DFT results

When BeCd₂Te₃ [P3m1, No. 156] (on the lattice of BeZn2Te3) is calculated with DFT-HSE06, the theoretical lowest direct band-gap energy E_dir is 2.549 eV.

When Hf₃WO₈ [Immm, No. 71] (on the lattice of Ir3WO8) is calculated with DFT-HSE06 (remark: doubtful), the theoretical lowest direct band-gap energy E_dir is 0.604 eV.

When K₂AcScSe₄ [P2/m, No. 10] (on the lattice of K2AcYSe4) is calculated with DFT-HSE06, the theoretical lowest direct band-gap energy E_dir is 2.751 eV.

We ran DFT-HSE06 on YSc2InN4 [P4mm] (+2.25% biaxial strain in the (001) plane) and found that its theoretical lowest direct band-gap energy E_dir is 1.484 eV.

We ran DFT (LDA) on Li₃MoO₃F₃ [R3, No. 146] and found that its theoretical lowest direct band-gap energy E_dir is 4.332 eV.

When HfZr₂GeO₈ [C2/m, No. 12] is calculated with PBE0, the theoretical lowest direct band-gap energy E_dir is 4.597 eV.

We ran DFT-PBEsol on Ga₃Al₂PAs₄ [R3m, No. 160] (on the lattice of In3Al2PAs4) (remark: doubtful: the gap is so narrow that the bands may be crossed or inverted) and found that its theoretical lowest direct band-gap energy E_dir is 0.144 eV.

We ran r2SCAN+D3(BJ) on GaS (gallium(II) sulfide) [R3̄m, No. 166] (+2.25% shear strain between [11-20] and [0001]) and found that its theoretical lowest direct band-gap energy E_dir is 2.099 eV. Measurements on GaS (3-layer polytype, R-3m) find a band gap of 2.55 eV (film, room-temperature photoluminescence).

When KRbLiVTe₄ [I4̄, No. 82] is calculated with r2SCANh, the theoretical lowest direct band-gap energy E_dir is 1.432 eV.

When Ga2GeS [I-42d] is calculated with DFT-HSE06, the theoretical lowest direct band-gap energy E_dir is 1.460 eV and the reciprocal of the direction-averaged inverse hole effective mass is 0.297 m0.

We ran DFT-HSE06 on CsNa₂BiBr₆ [R3, No. 146] (-2.4% biaxial strain in the (0001) plane) and found that its theoretical lowest direct band-gap energy E_dir is 4.484 eV.

When Pb6SiO8 [F-43m] is calculated with DFT-HSE06, the theoretical lowest direct band-gap energy E_dir is 3.425 eV.